MoO3-II in P21/m, No. 11, +3% [100]/[010] shear strain
functional: r2SCAN+rVV10
strong-absorption onset (α = 10 μm⁻¹): 3.375 eV
R(589 nm): 20.51 %
n(589 nm): 2.656
extinction coefficient κ (λ = 589 nm): 0.000
n(193 nm): 1.604
extinction coefficient κ (λ = 193 nm): 1.304
observed: unstrained MoO3 (Pnma): refractive index = 2.3

Zn2CuGaSe4 in Fmm2, No. 42
functional: Hartree-Fock
strong-absorption onset (α = 10 μm⁻¹): 9.012 eV
R(589 nm): 10.19 %
n(589 nm): 1.938
extinction coefficient κ (λ = 589 nm): 0.000
n(193 nm): 2.131
extinction coefficient κ (λ = 193 nm): 0.000

SrAsH in R3m, No. 160, (0001) in-plane biaxial strain of +0.75%
functional: r2SCAN+rVV10
strong-absorption onset (α = 10 μm⁻¹): 2.167 eV
R(589 nm): 29.36 %
n(589 nm): 3.326
extinction coefficient κ (λ = 589 nm): 0.348
n(193 nm): 1.881
extinction coefficient κ (λ = 193 nm): 1.914

BeCu2GeS4 in I-4, No. 82, -1.5% (001) biaxial strain, out-of-plane dimension fixed
functional: GW (G0W0 from r2SCAN)
strong-absorption onset (α = 10 μm⁻¹): 2.744 eV
R(589 nm): 24.63 %
n(589 nm): 2.971
extinction coefficient κ (λ = 589 nm): 0.001
n(193 nm): 2.777
extinction coefficient κ (λ = 193 nm): 1.732

Zn2Hg2SSe2Te in Amm2, No. 38
functional: hybrid DFT (HSE06)
strong-absorption onset (α = 10 μm⁻¹): 2.614 eV
R(589 nm): 23.34 %
n(589 nm): 2.849
extinction coefficient κ (λ = 589 nm): 0.223
n(193 nm): 2.215
extinction coefficient κ (λ = 193 nm): 1.967

Pb2Hf2ZrO8 in C2/m, No. 12, at a pressure of 20 GPa
functional: hybrid DFT (HSE06)
strong-absorption onset (α = 10 μm⁻¹): 4.800 eV
R(589 nm): 14.16 %
n(589 nm): 2.206
extinction coefficient κ (λ = 589 nm): 0.000
n(193 nm): 2.658
extinction coefficient κ (λ = 193 nm): 0.695

AuS2Cl in C2221, No. 20
functional: DFT (LDA)
strong-absorption onset (α = 10 μm⁻¹): 1.289 eV
R(589 nm): 46.25 %
n(589 nm): 2.849
extinction coefficient κ (λ = 589 nm): 2.527
n(193 nm): 1.985
extinction coefficient κ (λ = 193 nm): 1.433

Ca4HfPtO8 in P2/m, No. 10, -4.5% (010) biaxial strain, out-of-plane dimension fixed
functional: DFT (r2SCAN)
strong-absorption onset (α = 10 μm⁻¹): 3.654 eV
R(589 nm): 14.60 %
n(589 nm): 2.237
extinction coefficient κ (λ = 589 nm): 0.027
n(193 nm): 2.225
extinction coefficient κ (λ = 193 nm): 0.666

RhBiSe in P213, No. 198
functional: B3PW91
strong-absorption onset (α = 10 μm⁻¹): 1.681 eV
R(589 nm): 55.77 %
n(589 nm): 6.351
extinction coefficient κ (λ = 589 nm): 1.842
n(193 nm): 1.179
extinction coefficient κ (λ = 193 nm): 2.348

Ti3Pd3GeSi2 in Imm2, No. 44
functional: TPSS
strong-absorption onset (α = 10 μm⁻¹): 1.486 eV
R(589 nm): 63.23 %
n(589 nm): 4.513
extinction coefficient κ (λ = 589 nm): 4.325
n(193 nm): 1.056
extinction coefficient κ (λ = 193 nm): 2.525

Al4CO4 in Cmc21, No. 36, +2.25% [010]/[100] shear strain
functional: hybrid DFT (HSE06)
strong-absorption onset (α = 10 μm⁻¹): 6.327 eV
R(589 nm): 7.229 %
n(589 nm): 1.736
extinction coefficient κ (λ = 589 nm): 0.000
n(193 nm): 2.102
extinction coefficient κ (λ = 193 nm): 0.161
observed: unstrained Al4CO4 (orthorhombic): refractive index = 1.985 (at 589 nm, least principal value)

CaLa2HfO6 in R-3, No. 148
functional: MS2
strong-absorption onset (α = 10 μm⁻¹): 5.133 eV
R(589 nm): 13.50 %
n(589 nm): 2.162
extinction coefficient κ (λ = 589 nm): 0.000
n(193 nm): 2.484
extinction coefficient κ (λ = 193 nm): 1.201

gamma-Ge3N4 in Fd-3m, No. 227, (110) in-plane biaxial strain of -1.6%
functional: DFT-PBEsol
strong-absorption onset (α = 10 μm⁻¹): 3.958 eV
R(589 nm): 21.53 %
n(589 nm): 2.732
extinction coefficient κ (λ = 589 nm): 0.003
n(193 nm): 3.325
extinction coefficient κ (λ = 193 nm): 1.282
observed: unstrained Ge3N4 (Fd-3m): refractive index = 2.4 (Brillouin scattering combined with laser ultrasonics)

NaCuIn2Se4 in Fmm2, No. 42
functional: DFT (r2SCAN)
strong-absorption onset (α = 10 μm⁻¹): 1.732 eV
R(589 nm): 23.24 %
n(589 nm): 2.625
extinction coefficient κ (λ = 589 nm): 0.733
n(193 nm): 2.280
extinction coefficient κ (λ = 193 nm): 1.626

AgCuZnSiSe4 in I-4, No. 82
functional: r2SCAN+rVV10
strong-absorption onset (α = 10 μm⁻¹): 2.133 eV
R(589 nm): 27.00 %
n(589 nm): 3.090
extinction coefficient κ (λ = 589 nm): 0.451
n(193 nm): 2.308
extinction coefficient κ (λ = 193 nm): 1.782

MgSnSi2O7 in C2
functional: hybrid DFT (HSE06)
strong-absorption onset (α = 10 μm⁻¹): 6.768 eV
R(589 nm): 6.275 %
n(589 nm): 1.669
extinction coefficient κ (λ = 589 nm): 0.000
n(193 nm): 1.951
extinction coefficient κ (λ = 193 nm): 0.070

LiAgAl2Sn2Se8 in Imm2, +1.5% uniaxial strain along [001]
functional: DFT (r2SCAN)
strong-absorption onset (α = 10 μm⁻¹): 2.588 eV
R(589 nm): 25.26 %
n(589 nm): 2.978
extinction coefficient κ (λ = 589 nm): 0.335
n(193 nm): 1.938
extinction coefficient κ (λ = 193 nm): 2.297

In2Al5P6As in R3m, No. 160
functional: DFT (r2SCAN)
strong-absorption onset (α = 10 μm⁻¹): 3.200 eV
R(589 nm): 27.10 %
n(589 nm): 3.171
extinction coefficient κ (λ = 589 nm): 0.000
n(193 nm): 1.586
extinction coefficient κ (λ = 193 nm): 2.837

Pb2SnZr3O9 in Cmmm, No. 65
functional: DFT-PBEsol
strong-absorption onset (α = 10 μm⁻¹): 3.060 eV
R(589 nm): 25.88 %
n(589 nm): 3.071
extinction coefficient κ (λ = 589 nm): 0.046
n(193 nm): 2.194
extinction coefficient κ (λ = 193 nm): 2.359

La2MoO6 in I-42m, No. 121, at a pressure of 6 GPa
functional: DFT (r2SCAN)
strong-absorption onset (α = 10 μm⁻¹): 4.512 eV
R(589 nm): 13.64 %
n(589 nm): 2.171
extinction coefficient κ (λ = 589 nm): 0.000
n(193 nm): 2.632
extinction coefficient κ (λ = 193 nm): 1.149

Ag2HgSiS4 in Pmn21, No. 31, (001) in-plane biaxial strain of -1.5%
functional: DFT (r2SCAN)
strong-absorption onset (α = 10 μm⁻¹): 2.469 eV
R(589 nm): 24.73 %
n(589 nm): 2.954
extinction coefficient κ (λ = 589 nm): 0.255
n(193 nm): 2.144
extinction coefficient κ (λ = 193 nm): 1.558

LaScAl2O6 in P-3m1, No. 164, +1.5% [11-20] uniaxial strain, lateral dimensions fixed
functional: PBE0
strong-absorption onset (α = 10 μm⁻¹): 6.312 eV
R(589 nm): 9.179 %
n(589 nm): 1.869
extinction coefficient κ (λ = 589 nm): 0.000
n(193 nm): 2.333
extinction coefficient κ (λ = 193 nm): 0.199

ordered GaP0.6As0.4 in C2, No. 5
functional: hybrid DFT (HSE06)
strong-absorption onset (α = 10 μm⁻¹): 3.070 eV
R(589 nm): 30.38 %
n(589 nm): 3.456
extinction coefficient κ (λ = 589 nm): 0.003
n(193 nm): 2.026
extinction coefficient κ (λ = 193 nm): 2.808

orthorhombic GeS in Pnma, +1.8% shear strain between [010] and [001]
functional: rev-vdW-DF2
strong-absorption onset (α = 10 μm⁻¹): 1.807 eV
R(589 nm): 45.08 %
n(589 nm): 4.839
n(193 nm): 1.143
extinction coefficient κ (λ = 193 nm): 2.564
observed: unstrained GeS (Pnma): refractive index = 3.267 (at 589 nm)